Calculated properties

HgAl2Te4 (I-4)
functional: LDA
volume: 30.2 Å³ per atom

hexagonal-diamond Ge (P63/mmc)
functional: Tersoff (force field)
volume: 22.6 Å³ per atom
experiment: Ge (Fd-3m): volume = 22.64 Å³/atom (298 K, diffraction)

Ga4Sb3Bi (Cm)
functional: PET-OMat-S (machine-learned potential)
volume: 30.9 Å³ per atom

CoPdPt (I4mm)
functional: EAM (force field)
volume: 13.6 Å³ per atom

ReO3-type WO3, -0.5% equibiaxial strain in (001)
functional: AM05
volume: 13.7 Å³ per atom
experiment: unstrained WO3 (P21/c): volume = 13.22 Å³/atom (diffraction)

LaFe3Si2 (P6/mmm), -2.4% equibiaxial strain in (0001)
functional: PBE
volume: 14.6 Å³ per atom

CoAgAl5 (Cm)
functional: MACE-MPA-0 (machine-learned potential)
volume: 15.2 Å³ per atom

ordered Mg0.5Zn0.5O (P3m1), P3m1 chemical order, 33% hetero-pairs
functional: PBE
volume: 12.3 Å³ per atom

Ga3AlN2AsP (Cm), +1.5% biaxial strain in the (010) plane
functional: PET-OMat-S (machine-learned potential)
volume: 16.6 Å³ per atom

Ti6NbN7 (R-3m), -2.25% uniaxial strain along [0001]
functional: PBE
volume: 9.7 Å³ per atom

GaAlNAs (R3m)
functional: MS2
volume: 16.6 Å³ per atom

hcp Y (P63/mmc)
functional: PBE
volume: 32.8 Å³ per atom
experiment: volume = 33.18 Å³/atom (diffraction)

YInN2 (P4/mmm)
functional: rSCAN
volume: 13.7 Å³ per atom

GeSi2N4 (Cc), under uniaxial strain of -1.6% in the [010] direction
functional: PET-MAD-S 1.6+D3(BJ) (machine-learned potential)
volume: 9.9 Å³ per atom

HfWTi2O8 (Cmm2)
functional: PBEsol
volume: 11.1 Å³ per atom

Mg2InVO6 (Cc)
functional: PET-OMat-S (machine-learned potential)
volume: 12.4 Å³ per atom

CuPt-ordered In0.5Ga0.5Sb, -0.8% equibiaxial strain in (0001)
functional: PET-MAD-S 1.6 (machine-learned potential)
volume: 31.6 Å³ per atom

ordered InP0.25As0.75 (Pmm2), -2.4% equibiaxial strain in (001)
functional: PBEsol
volume: 26.9 Å³ per atom

LiMg2Ag (Fm-3m), +1.5% uniaxial strain along [111]
functional: PW91
volume: 18.8 Å³ per atom

Hf2ZrTiO8 (P-42m), under uniaxial strain of -2% in the [110] direction
functional: PBEsol
volume: 10.6 Å³ per atom

Zn6S5Se (P3m1)
functional: MACE-MPA-0 (machine-learned potential)
volume: 20.8 Å³ per atom

rock salt TiC
functional: rev-vdW-DF2
volume: 10.1 Å³ per atom
experiment: volume = 10.13 Å³/atom (diffraction)

fcc Ir (Fm-3m), -0.75% biaxial strain in the (111) plane
functional: SevenNet-0 (machine-learned potential)
volume: 14.5 Å³ per atom
experiment: unstrained Ir (Fm-3m): volume = 14.15 Å³/atom (diffraction)

TiNbCo2Si2 (P21/m)
functional: PET-OMat-S (machine-learned potential)
volume: 13.3 Å³ per atom